Computed values

## MgRh2Zn3Si2 in P3m1
r2SCAN meta-GGA results
density of states within about 0.2 eV of the Fermi level: 0.175 states/eV per atom

## PdTe2Br6 in P-1, triclinic, at 6 gigapascals
r²SCAN+D3(BJ) results
hole mass (harmonic mean over directions): 0.584 m_e

## SrCaS4 in P4/nbm
BLYP+D3 results
hole mass (harmonic mean over directions): 0.481 m_e

## Na2SiSe3 in Cmc21, orthorhombic, -0.5% isotropic strain within the (001) plane
HSE06 hybrid DFT results
lattice constant a: 13.52 Å
lattice constant b: 8.053 Å
lattice constant c: 6.102 Å
density: 3.110 g/cm³
mean distance to the nearest neighbour: 2.464 Å
shortest distance from Na to its first shell of neighbours: 2.903 Å

## SrLa2HfO6 in R-3
DFT (PBEsol) results
hole mass (harmonic mean over directions): 1.677 m_e
shear modulus (Hill average): 52.67 GPa
Young's modulus (Hill average): 134.3 GPa
elastic constant C11: 217.1 GPa
elastic constant C12: 98.78 GPa

## intermetallic NbMnPtAl in F-43m, cubic
HSE06 hybrid DFT results
remark: doubtful: the cell is unstable against strain in DFT
bulk modulus: 155 GPa

## BiPO4 (bismuth orthophosphate) in I41/amd, tetragonal
HSE06 hybrid DFT results
calculated smallest direct gap: 6.095 eV
median energy of the optical transitions: 9.846 eV

## Ti3NbFe in C2/m, at 8 GPa
OFR2 results
density of states within about 0.2 eV of the Fermi level: 0.968 states/eV per atom

## Sc3Li4Si4 (scandium lithium silicide) in Immm, orthorhombic
PET-OMat-S (machine-learned potential) results
lowest optical phonon at the zone centre (negative if imaginary): 116.5 cm⁻¹

## YSc2Al2N5 (yttrium scandium aluminum nitride) in C2/m, monoclinic, +1% isotropic strain within the (001) plane
SCAN results
calculated smallest direct gap: 1.575 eV

## TaF3Cl in Pm-3m, cubic, lattice fixed to that of VF3Cl
r2SCAN meta-GGA results
remark: doubtful
density of states within about 0.2 eV of the Fermi level: 0.321 states/eV per atom

## MgSn3C (magnesium tin carbide) in Pm-3m, cubic
DFT-LDA results
density of states within about 0.2 eV of the Fermi level: 0.632 states/eV per atom

## BeMgO2 (beryllium magnesium oxide) in I-42d, tetragonal
HSE06 hybrid DFT results
calculated smallest direct gap: 6.533 eV
shear modulus (Hill average): 76.96 GPa
Young's modulus (Hill average): 200.2 GPa
elastic constant C11: 270.3 GPa
elastic constant C12: 126.8 GPa
elastic constant C13: 146.0 GPa

## D019 WCo3 in P63/mmc
PET-OMat-S (machine-learned potential) results
volume: 11.5 Å³ per atom
expt.: volume 11.69 Å³/atom (diffraction)

## Cu2CdSnSeS3 in P1, triclinic
DFT (PBEsol) results
formation energy: -0.41 eV per atom

## Ge2Te3 in P1
r2SCAN meta-GGA results
volume: 31.4 Å³ per atom

## WTlOCl4 in C2/m, monoclinic
r²SCAN+rVV10 results
remark: doubtful: a missing or small moment may come from starting with too little spin, or none
formation energy: -1.39 eV per atom

## intermetallic WNbRu4Co2 in Pmm2, orthorhombic
SevenNet-0 (machine-learned potential) results
shear modulus (Hill average): 41.29 GPa
Young's modulus (Hill average): 117.2 GPa
Poisson's ratio (Hill average): 0.419
longitudinal speed of sound in a polycrystal: 4.989 km/s
transverse speed of sound in a polycrystal: 1.863 km/s
elastic Debye temperature: 261.6 K

## ZnCd3STe3 in P3m1
PET-OMat-S (machine-learned potential) results
volume: 32.2 Å³ per atom

## Zn5S2SeTe2 in Cm, monoclinic
Stillinger-Weber (force field) results
remark: without LO-TO splitting
highest zone-center phonon frequency: 429 cm⁻¹

## MgCdZn4O6 (magnesium cadmium zinc oxide) in P3m1, trigonal
SCAN results
hole mass (harmonic mean over directions): 0.790 m_e

## NiPd5Si3 (nickel palladium silicide) in I-4m2, tetragonal
DFT (PBEsol) results
volume: 14.6 Å³ per atom

## Ge9Si7 in P3m1, trigonal
HSE12s results
calculated band gap: 0.82 eV

## intermetallic CrIr in P4/mmm, tetragonal
DFT-LDA results
remark: doubtful: it includes the strain energy of another functional's geometry
formation energy: -0.16 eV per atom